compound; space group; method; cell volume per atom [A^3/atom]; experiment
tetragonal Na2ZnSiTe4; P4/nbm; HSEsol; 27.4; -
rhombohedral MgZr3I6; R-3; r2SCAN+D3; 32.5; -
orthorhombic BeSc2S4; Pnma; r2SCAN meta-GGA; 19.5; -
Rb2LiFeF6; Fm-3m; r2SCAN+U; 13.8; Rb2LiFeF6 (R-3m): volume = 14.37 Å³/atom (diffraction)
rhombohedral cadmium cyanamide; R-3m; r2SCAN+rVV10; 13.0; volume = 13.10 Å³/atom (diffraction)
ZnIn2SnN4; P-42m; r2SCAN meta-GGA; 14.5; -
Cs2HgSn; P-62m; r2SCAN+rVV10; 48.5; -
monoclinic LiTi2N3; C2/m; r2SCAN meta-GGA; 9.3; -
IrSCl3; P21; r2SCAN+rVV10; 24.2; -
rhombohedral RbYTe2; R-3m; GGA-PBE; 38.0; -
monoclinic Fe3CoB4; Pm; GGA-PBE; 7.9; -
tetragonal NaF2; I4/mmm; r2SCAN+rVV10; 13.0; -
monoclinic Fe(OH)Cl; Cc; r2SCAN+U; 13.3; -
CdI2-type iron(II) iodide; -; r2SCAN+U+rVV10; 32.3; -
tetragonal Mn2FePd6Zn; I-4m2; r2SCAN meta-GGA; 14.5; -
C14 NbCo2; P6_3/mmc; r2SCAN meta-GGA; 13.1; NbCo2 (Fd-3m): volume = 12.95 Å³/atom (diffraction)